## LiMgF3 in R3c
HSE06 results
E_form: -3.43 eV atom⁻¹

## ScPaF8 in P422
r2SCAN+rVV10 results
E_form: -4.13 eV atom⁻¹

## Cs4PdSn4 in P42/nmc
PBE results
net spin moment: 0.00 Bohr magnetons per atom

## LuOBr in P4/nmm
HSEsol results
mean atomic volume: 19.8 Å^3/atom
expt.: volume 19.73 Å³/atom (293 K, diffraction)

## RbCuO2 in Cmcm
r2SCAN+rVV10 results
ρ: 3.98 g/cc
ΔE vs. competing phases: -61 meV/atom
cohesive energy of the solid: 3.82 eV atom⁻¹

## ScGaO3 in R3c
PBE results
computed energy band gap: 3.62 eV

## Ta2GaC MAX phase
r2SCAN results
ρ: 13.00 g/cc
ΔE vs. competing phases: -20 meV/atom
cohesive energy of the solid: 7.17 eV atom⁻¹
total density of states (TDOS) at EF: 0.38 per eV per atom
expt.: density 13.05 g/cm³ (theoretical density from lattice parameters)

## Li2Mn4Au3 in Aem2
r2SCAN results
site magnetic moment (max.): 4.03 μB
μ0M: 0.00 T
magnitude of the spin polarisation of the Fermi-level density of states: 0.0 %
energetic preference for ferromagnetism over the lowest-lying alternative ordering: -316.3 meV per magnetic atom

## Ca4MgSe3F4 in R-3m
r2SCAN results
net spin moment: 0.00 Bohr magnetons per atom

## K2NaNiF6 in I4/mmm
HSE06 results
computed energy band gap: 3.06 eV

## LiFe2NbO6 in R3
r2SCAN+U results
ρ: 4.89 g/cc
ΔE vs. competing phases: 39 meV/atom

## KGd2CuS4 in Cmcm
r2SCAN results
bulk modulus: 56 GPa